Computed values

| crystal | symmetry | case | method | remark | result | experiment |
|---|---|---|---|---|---|---|
| Tl2BaPtO4 | I-4m2 | - | r2SCAN | - | density of states N(E) averaged over approximately E_F ± 0.2 eV 1.147 states/eV per atom | - |
| ordered LiBeP₀.₅As₀.₅ | P4mm | - | PET-OMAD-S (machine-learned potential) | - | formation energy -0.5 eV/atom | - |
| HfTe₂ | P6₃mc | (0001) plane strained biaxially by +2% | rVV10 | - | density of states N(E) averaged over approximately E_F ± 0.2 eV 0.240 states/eV per atom; elastic strain energy 6.232 meV per atom; average in-plane stress (tensile positive) 1.503 GPa | - |
| ordered GaSe₀.₅S₀.₅ | Pmn2₁ | - | PBEsol | without LO-TO splitting | ω_max(Γ) 365 cm^-1 | GaSe0.5S0.5 (alloy, layered hexagonal, P63/mmc): highest zone-centre phonon = 340 cm⁻¹ (Raman spectroscopy) |
| MgYNO | P4/mmm | - | AM05 | - | electron effective mass 0.25 mₑ | - |
| Hf2GaC | R3m | - | WC | - | calculated energy band gap 0.0 eV | - |
| Rb₂CaZnF₆ | Fm3̄m | - | HSE06+BSE | - | exciton binding energy (lowest direct state) 2.215 eV; refractive index at λ = 589 nm from the Bethe–Salpeter equation 1.542 | - |
| Co₃Ni₂ | C2/m | - | PBEsol | - | density of states N(E) averaged over approximately E_F ± 0.2 eV 0.971 states/eV per atom; spin polarisation in the vicinity of the Fermi level -66.92 %; G_H 121.6 GPa; Hill Young's modulus E_H 311.9 GPa; maximum site-projected spin moment 1.683 μ_B; Poisson's ratio ν_H in the Hill approximation 0.282 | - |